First-principles data

At the HSE06@PBE level, tetragonal F2HK shows a calculated band-gap energy of 9.40 eV.

Experiment gives bulk MgO6Sr2W (I4/m) an optical gap of 3.6 eV (at room temperature, from the onset of optical absorption). At the r²SCAN level, the (100) surface of double perovskite MgO6Sr2W in #87 (t_film = 8.3 Å) shows a calculated band-gap energy of 2.13 eV.

According to DFT-LDA, hexagonal GaMgY in #189 has a calculated band-gap energy of 0.00 eV.

At the r²SCAN level, a nanosheet of ordered TaSnSe2.5S1.5 shows a calculated band-gap energy of 0.00 eV.

At the GGA-PBEsol level, the (11-20) surface of hexagonal CTa in #194 (t_film = 3.7 Å) shows a calculated band-gap energy of 0.00 eV.

In experiments on bulk O2Sn (rutile, P42/mnm), the band gap is 3.8 eV (powder, UV-vis-NIR diffuse reflectance). According to HSE, the (0001) surface of trigonal O2Sn in #154 (t_film = 8.3 Å) has a calculated band-gap energy of 3.35 eV.

At the r2SCAN0 level, tetragonal Al2AsO8P in #82 shows a calculated band-gap energy of 7.81 eV.

According to RPBE, the (11-20) surface of rhombohedral ordered In0.5Ga0.5Te in #166 (t_film = 6.3 Å) has a calculated band-gap energy of 0.00 eV.

According to PBE+D3(BJ), a nanosheet of rhombohedral BiSbTe3 in #160 (3 layers thick) has a calculated band-gap energy of 0.34 eV.

According to r²SCAN, hexagonal Be2BrN2Y in #187 has a calculated band-gap energy of 0.00 eV.

According to GGA-PBE, the (110) surface of tetragonal CoRu in #123 (t_film = 10.8 Å) has a calculated band-gap energy of 0.00 eV.

According to HSE, Sn3Ge3N8 in P-6 has a calculated band-gap energy of 2.06 eV.

According to GGA-PBEsol, the (001) surface of tetragonal AgCu in #129 (t_film = 14.3 Å) has a calculated band-gap energy of 0.00 eV.

According to HSE06+D3(BJ)-ATM, tetragonal BrCl5Cs2Ti in #107 has a calculated band-gap energy of 3.06 eV.

According to HSE, Ga2LaYO6 in R32 has a calculated band-gap energy of 5.22 eV.

According to GGA-PBEsol, orthorhombic GePt3Si in #63 has a calculated band-gap energy of 0.00 eV.

At the PW91 level, cubic ordered TlBr0.25Cl0.75 in #221 shows a calculated band-gap energy of 2.34 eV.

According to RPBE, the (010) surface of NbVO5 in Cm (9.3 Å film) has a calculated band-gap energy of 1.67 eV.

When bulk HfO2 (P21/c) is measured, the band gap is 5.9 eV. At the r²SCAN level, the (001) surface of baddeleyite-type HfO2 (t_film = 5.3 Å) (remark: doubtful: a label or description may not fit the structure that was computed) shows a calculated band-gap energy of 4.77 eV.

At the GGA-PBEsol level, the (100) surface of orthorhombic NiPdSi2 in #31 (t_film = 8.5 Å) shows a calculated band-gap energy of 0.00 eV.

Experiment gives WS2 (P63/mmc) an optical gap of 2.1 eV (monolayer). According to PW91, a sheet of 2H-WS2 in P63/mmc (2 layers) has a calculated band-gap energy of 1.45 eV.

According to GGA-PBEsol, a slab cut parallel to the (001) plane of MnSe2 (approximately 9 Å thick, with Te on the outermost Se sites) has a calculated band-gap energy of 0.00 eV.

According to HSE06@PBE, a nanosheet of ordered GaSe0.5S0.5 has a calculated band-gap energy of 2.83 eV.

According to GGA-PBE, the (11-20) surface of CoAgAs2 in P-3m1 (5.7 Å film) has a calculated band-gap energy of 0.00 eV.